Calculated properties

Within r2SCAN+rVV10, SrIrZn2 in Cm is found to have a volume of 22 Å3/atom.
fluorite-type nickel disilicide (+0.75% (110) biaxial strain) was studied in optPBE-vdW, where its volume equals 14 Å3/atom. Measurements on unstrained NiSi2 (Fm-3m) find a volume of 13.17 Å³/atom (diffraction).
Ca4PAsBr2 in P2/m was studied in PBEsol, where its volume equals 27 Å3/atom.
BaAuSn in P63/mmc was studied in r2SCAN, where its volume equals 32 Å3/atom.
Within MACE-MPA-0 (machine-learned potential), tetragonal BiOBr in P4/nmm (remark: doubtful: it relaxed to a cell whose proportions differ from the given one's by over 8%) is found to have a volume of 24 Å3/atom. Experimentally, it has a volume of 20.64 Å³/atom (diffraction).
Within HSE06, Ir3In2Al in P4/mmm (+1.2% (001) biaxial strain) is found to have a volume of 16 Å3/atom.
Within PBEsol, C4Ge3Si3 in Imm2 is found to have a volume of 14 Å3/atom.
Within PBEsol, TiInSeS in R3m is found to have a volume of 21 Å3/atom.